## rhombohedral Hg<sub>3</sub>CdSe<sub>2</sub>Te<sub>2</sub> (space group R3m)
PET-OMat-S (machine-learned potential) results
incompressibility: 36 GPa

## cubic barium zirconium oxide (space group Pm-3m)
SevenNet-l3i5 (machine-learned potential) results
G<sub>VRH</sub>: 88.45 GPa
VRH-averaged elastic modulus E: 221.4 GPa
c<sub>11</sub>: 289.5 GPa
c<sub>12</sub>: 78.37 GPa
c<sub>44</sub>: 78.56 GPa
Poisson's ratio (Hill): 0.252
measured: shear modulus = 103 GPa, Young's modulus = 240.5 GPa (polycrystal, 96% dense, 298 K), Poisson's ratio = 0.31

## monoclinic Sb<sub>4</sub>SSe<sub>5</sub> (space group C2/m), -2.4% (001) biaxial strain
DFT-HSE06 results
theoretical band-gap energy: 0.00 eV

## CaCu2O3 (space group Cmmm)
DFT (LDA) results
remark: doubtful: it includes the strain energy of another functional's geometry
ΔE<sub>f</sub>: -1.55 eV per atom

## triclinic C<sub>8</sub>H<sub>14</sub>O<sub>4</sub> (space group P1)
HSE06+BSE results
electron–hole binding energy of the lowest direct excitonic state: 4.088 eV
first bright exciton energy E<sub>X</sub>: 5.896 eV
refractive index at 589 nm including excitonic effects: 1.648

## Ti2NbCo6Ni3 (space group R3m), -1% biaxial strain in the (11-20) plane
DFT-HSE06 results
strain energy per atom: 3.258 meV atom⁻¹
mean in-plane normal stress in the tension-positive convention: -4.662 GPa

## tetragonal HfTiSi<sub>2</sub>O<sub>8</sub> (space group I-4m2)
DFT-HSE06 results
theoretical E<sub>g</sub>^dir: 4.402 eV

## Cd5Mg2Se7 (space group R3m)
AM05 results
remark: doubtful: it includes the strain energy of another functional's geometry
ΔE<sub>f</sub>: -0.76 eV per atom

## Ba2SrCu3As3 (space group R32), R32 order with 67% unlike pairs
PET-OMat-S (machine-learned potential) results
average volume per atom: 24.8 Å^3/atom

## In4TeSeS2 (space group P1), Cm order with 50% unlike pairs
HSE06+D3 results
theoretical band-gap energy: 1.43 eV

## triclinic Li<sub>2</sub>CdSiTe<sub>4</sub> (space group P1)
DFT-r2SCAN results
directional harmonic mean hole mass ⟨1/m<sub>h</sub>*⟩⁻¹: 0.519 m_e

## AlB2 (space group P6/mmm)
DFT-HSE06 results
theoretical band-gap energy: 0.00 eV

## tetragonal Zr<sub>3</sub>Co<sub>2</sub>Cu (space group P4/mmm)
DFT-r2SCAN results
a: 3.200 Å
unit-cell parameter c: 9.540 Å
ρ<sub>calc</sub>: 7.737 g/cm3
mean NN distance: 2.753 Å

## trigonal Pb<sub>4</sub>Sn<sub>2</sub>Se<sub>5</sub>Te (space group P3m1), shear strain of +2.4% between the [1-100] and [11-20] directions
DFT (LDA) results
strain energy per atom: 1.796 meV atom⁻¹
shear stress: 0.837 GPa

## rhombohedral PbMg<sub>4</sub>SSe<sub>4</sub> (space group R3m)
MACE-MPA-0 (machine-learned potential) results
remark: without LO-TO splitting
highest Γ-point phonon frequency: 324 cm-1

## Mg8SeTe7 (space group Fmm2), -1.5% biaxial strain in the (100) plane
r2SCAN+D3(BJ) results
electron band mass: 0.25 m_e

## In7GaSe4S4 (space group P3m1), -3% biaxial strain in the (0001) plane
rev-vdW-DF2 results
electron band mass: 0.13 m_e

## europium manganese hydride Eu2MnH6 (space group P-3m1), fixed Eu2MgH6 cell
PBEsol+U+SOC results
density of states within about 0.2 eV of the Fermi energy: 0.270 states/eV per atom
largest local spin magnetic moment μ<sub>spin</sub>: 6.686 Bohr magnetons
largest magnitude of the atomic orbital moment μ<sub>L</sub>: 0.026 Bohr magnetons

## orthorhombic Co<sub>6</sub>Sn<sub>5</sub>Al (space group Cmmm), +2.4% (010) biaxial strain
DFT-PBEsol results
average volume per atom: 14.6 Å^3/atom

## rhombohedral RbIn<sub>2</sub>TiCl<sub>6</sub> (space group R3)
MACE-MPA-0 (machine-learned potential) results
average volume per atom: 33.0 Å^3/atom

## HfGeO4 (space group Cmmm)
MS2 results
theoretical E<sub>g</sub>^dir: 1.977 eV

## NaLaTa2O6 (space group Fm-3m)
AM05 results
remark: doubtful: it includes the strain energy of another functional's geometry
ΔE<sub>f</sub>: -2.72 eV per atom

## monoclinic TiCr<sub>2</sub>MnO<sub>8</sub> (space group Cm)
DFT-PBEsol results
average volume per atom: 11.0 Å^3/atom

## MgCrF5 (space group C2/c), spins up-down-up-down
DFT-r2SCAN results
theoretical band-gap energy: 2.93 eV

## monoclinic SnSiO<sub>3</sub> (space group P2/c)
DFT-PBEsol results
average volume per atom: 14.7 Å^3/atom

## monoclinic lanthanum monosilicate (space group C2/c), +1.5% (001) biaxial strain
PET-OMat-S (machine-learned potential) results
strain energy per atom: 3.407 meV atom⁻¹
mean in-plane normal stress in the tension-positive convention: 2.248 GPa

## trigonal In<sub>3</sub>Al<sub>3</sub>P<sub>2</sub>As<sub>4</sub> (space group P3m1), -0.75% (0001) biaxial strain
DFT-HSE06 results
theoretical E<sub>g</sub>^dir: 1.384 eV
directional harmonic mean hole mass ⟨1/m<sub>h</sub>*⟩⁻¹: 0.232 m_e
strain energy per atom: 1.327 meV atom⁻¹
mean in-plane normal stress in the tension-positive convention: -1.144 GPa

## BaPrAlO4 (space group I4mm)
DFT (LDA) results
magnetic moment: 0.29 μB/atom

## L12 Pd<sub>3</sub>Sn, -1% (001) biaxial strain
DFT-r2SCAN results
strain energy per atom: 2.346 meV atom⁻¹
mean in-plane normal stress in the tension-positive convention: -2.238 GPa

## monoclinic Bi<sub>2</sub>RuTiO<sub>6</sub> (space group C2/m)
TPSS results
density of states within about 0.2 eV of the Fermi energy: 0.359 states/eV per atom

## cubic xenon (space group Fm-3m), initial space group R-3m
rVV10 results
remark: doubtful: two programs disagree under rVV10
average volume per atom: 54.4 Å^3/atom

## tetragonal CrNi<sub>5</sub>Cu<sub>2</sub> (space group I4/mmm)
MACE-MPA-0 (machine-learned potential) results
average volume per atom: 11.3 Å^3/atom